First-principles data

Co2CuNi2 (P-3m1, No. 164) / DFT-r2SCAN / volume: 11 A^3/atom
wurtzite-derived Mg2N3Sb / r²SCANh / volume: 13 A^3/atom
B2NiRhW2 (Pmn21, No. 31), (021) facet, treated as non-magnetic / DFT-r2SCAN / surface energy: 3.1 J/m2
AgCl6CuRe (P21, No. 4) / DFT-HSE06 / calculated direct band gap: 2.31 eV / calculated E_gap with SO coupling: 2.16 eV
chalcopyrite BeP2Si, interstitial hydrogen atom / r²SCAN, against HSE06's band edges / donor ionization energy: 0.52 eV / acceptor level position above Ev: 1.35 eV / ionization energy of the deepest defect level, measured from the nearer band edge: 0.52 eV / formation energy of H_i⁺ at the VBM: 0.93 eV
Ag2CdSiS4 (Pc) / DFT-HSE06 / calculated direct band gap: 2.63 eV / calculated E_gap with SO coupling: 2.55 eV; vs measured: Ag2CdSiS4 (Pmn21): band gap 2.56 eV (powder, diffuse reflectance)
B4Mn4Na (P42/n, No. 86) / DFT-r2SCAN / volume: 11 A^3/atom
In9Sn7PTe15 (R-3m), (02-21) surface / DFT-r2SCAN / CO adsorption energy using the regularized-restored SCAN (r²SCAN) functional: -0.32 eV
Ga3Ru (P42/mnm, No. 136) / DFT-r2SCAN / formation energy from the elements: -0.4 eV/atom
monoclinic O6WY2, (013) facet / DFT-r2SCAN / IP: 6.6 eV
Ba3Se4SiTe (P4/ncc, No. 130) / DFT-r2SCAN / D_calc: 4.97 g/cm3 / energy relative to competing phases: 45 meV/atom / cohesive energy Ec: 4.33 eV/atom
Ir2SSnTi2 (I-42d, No. 122) / DFT-r2SCAN / formation energy from the elements: -0.7 eV/atom
Cl6RuTi (Fdd2, No. 43) / r²SCAN+U / shear elastic modulus: 18 GPa / elastic modulus: 44 GPa
As36Co10Fe2K3 (P-1, No. 2) / DFT-r2SCAN / D_calc: 6.83 g/cm3 / energy relative to competing phases: 22 meV/atom / cohesive energy Ec: 3.48 eV/atom / N(EF): 0.21 per eV per atom
PbInTeI (C2/m), (201) surface / r²SCAN+rVV10 / surface energy: 0.3 J/m2
Au2Zr (I4/mmm, No. 139), (110) facet / DFT-r2SCAN / work function Φ: 4.4 eV